crystal & space group & method & result & measured \\
\hline
CoPdSi2 & P21 & PET-OMat-S (machine-learned potential) & K$_0$ 182 GPa & - \\
4H-Ag & P63/mmc & PBE & lattice parameter along the a axis 2.940 angstrom; lattice parameter c 9.550 angstrom & a = 2.886, c = 10 Å (diffraction) \\